Computed values

Crystal, Symmetry, Case, Functional, Remark, Result, expt.
trigonal ScAl2N3, No. 156, +1% uniaxial strain parallel to [0001], PBE+D2, -, conduction-band effective mass 1.18 mₑ, -
MgAl2O4 spinel, No. 227, -3% equibiaxial strain in (001), PET-OMAD-S+D3(BJ) (machine-learned potential), -, volume 9.1 A^3/atom, unstrained MgAl2O4 (Fd-3m): volume 9.42 Å³/atom (diffraction)
GaB2N2P, I-4m2, +3.6% biaxial strain in the (001) plane, DFT (r2SCAN), doubtful, conduction-band effective mass 0.42 mₑ, -
tetragonal RuNiSi2, No. 123, -, DFT (r2SCAN), -, D(E) averaged from about 0.2 eV below to about 0.2 eV above E_F 0.300 states/eV per atom; mean Fermi velocity ⟨v_F⟩ 5.058 10⁵ m/s, -
Li8SO3, Pm-3m, -, PET-OMAD-S (machine-learned potential), -, volume 9.7 A^3/atom, -
Sc2Co, I4/mcm, -, DFT-PBEsol, -, theoretical energy band gap 0.00 eV, -
Ta2NbN3, R32, -, r2SCAN+rVV10, doubtful: it includes the strain energy of another functional's geometry, formation energy -1.40 eV/atom, -
trigonal RhCuAl2, No. 156, -, PET-MAD-S 1.6 (machine-learned potential), -, formation energy -0.23 eV/atom, -
zinc blende ZnS, No. 216, +1.6% equibiaxial strain in (001), PBE0@PBE, -, theoretical smallest direct gap 4.024 eV, "unstrained ZnS (β, F-43m): band gap 3.54 eV (300 K)"
Re, Fm-3m, -, DFT-PBEsol, -, D(E) averaged from about 0.2 eV below to about 0.2 eV above E_F 0.844 states/eV per atom; mean Fermi velocity ⟨v_F⟩ 7.431 10⁵ m/s; Hill shear modulus 200.0 GPa; aggregate Young's modulus Y (VRH) 512.7 GPa; elastic stiffness coefficient c11 597.7 GPa; elastic stiffness coefficient c12 288.6 GPa, "Re (P63/mmc): Young's modulus 466 GPa (293 K); Re (hcp, P63/mmc): shear modulus 181 GPa"
2H-MoSSe, P63mc, -1% biaxial strain in the (0001) plane, GFN1-xTB (tight binding), doubtful: it relaxed to a cell whose proportions differ from the given one's by over 8%, energy relative to the unstrained structure 2.007 meV/atom; average of the two in-plane principal stresses (tension taken as positive) -1.724 GPa, -
rhombohedral BeZnSe2, No. 160, +1.5% equibiaxial strain in (0001), DFT-PBEsol, -, Hill shear modulus 36.39 GPa; aggregate Young's modulus Y (VRH) 92.05 GPa; elastic stiffness coefficient c11 114.7 GPa; elastic stiffness coefficient c12 39.02 GPa; elastic stiffness coefficient c13 36.02 GPa, -
LiInSi, F-43m, -, DFT (r2SCAN), -, theoretical smallest direct gap 1.013 eV, -
tetragonal InGa3P4, No. 115, -, GW (G₀W₀@PBEsol), -, theoretical smallest direct gap 1.966 eV, -
TlInS2-III, P63/mmc, -, DFT-PBEsol, doubtful: the gap is so narrow that the bands may be crossed or inverted, theoretical energy band gap 0.14 eV, TlInS2 (C2/c): band gap 2.2 eV (indirect)
AgAlO2, P63/mmc, -, DFT-PBEsol, without LO-TO splitting, top zone-centre optical mode 782 cm⁻¹, "AgAlO2 (3-layer polytype, R-3m): highest zone-centre phonon 711 cm⁻¹ (powder, Raman)"